Calculated properties

Task: estimate the r²SCAN result for NaTa7Nb2W4Se2 in P4/mmm, no. 123.
Answer: V/N 18 Å^3/atom

Q: What does HSE06 give for MgSn(BO3)2 in R-3, no. 148?
A: The V/N is 10 Å^3/atom.
Experiment gives MgSn(BO3)2 (R-3) a volume of 9.55 Å³/atom (diffraction).

Task: estimate the r²SCAN result for Ag3VO4 in P-43n, no. 218.
Answer: V/N 14 Å^3/atom
As measured, Ag3VO4 (C2/c) has a volume of 14.55 Å³/atom (153 K, diffraction).

Q: What does r²SCAN give for Mg9W12(OH)2S24Cl16 in P3, no. 143?
A: The V/N is 21 Å^3/atom.